Calculated properties

Q: What does SevenNet-l3i5 (machine-learned potential) give for MgCdZnTe3 in P3m1, No. 156 ((0001) plane strained biaxially by -0.5%)?
A: The atomic volume is 33 Å^3/atom.

Q: What does MACE-MPA-0 (machine-learned potential) give for WMo2N3 in C2/m, No. 12?
A: The atomic volume is 10 Å^3/atom.

Q: What does PBE give for Ga7CCl12 in R-3, No. 148 (at p = 4 GPa)?
A: The atomic volume is 20 Å^3/atom.

Q: What does PBE+U give for SrNi2PbO6 in Amm2, No. 38?
A: The atomic volume is 12 Å^3/atom.

Q: What does r2SCAN give for rutile NbO2 (at p = 6 GPa)?
A: The atomic volume is 12 Å^3/atom.
Measurements on NbO2 (I41/a) at ambient pressure find a volume of 11.72 Å³/atom (diffraction).

Q: What does PBEsol give for Cu2CoSnSe4 in Fmm2, No. 42 (+1.5% [001] uniaxial strain)?
A: The atomic volume is 22 Å^3/atom.
Experimentally, unstrained Cu2CoSnSe4 (I-42m) has a volume of 22.72 Å³/atom (diffraction).

Q: What does PBE+D4 give for Al4PAs2Sb in Pmm2?
A: The atomic volume is 24 Å^3/atom.

Q: What does PBEsol give for RbLiF2 in C2/c (+1% uniaxial strain along [100])?
A: The atomic volume is 16 Å^3/atom.
Experiment gives unstrained RbLiF2 (C2/c) a volume of 15.92 Å³/atom (diffraction).

Task: estimate the PET-OMat-S+D3(BJ) (machine-learned potential) result for ordered Mg0.5Cd0.5ClBr in Cm, No. 8.
Answer: atomic volume 26 Å^3/atom

Q: What does SevenNet-0 (machine-learned potential) give for NbWAl6 in P4/mmm, No. 123 (at p = 16 GPa)?
A: The atomic volume is 14 Å^3/atom.

Q: What does r2SCAN give for Na2Hf3Cl8 in R3m, No. 160 ((11-20) plane strained biaxially by +1.5%)?
A: The atomic volume is 23 Å^3/atom.

Q: What does rVV10 give for FeCoNi2B2 in Fmm2, No. 42?
A: The atomic volume is 9 Å^3/atom.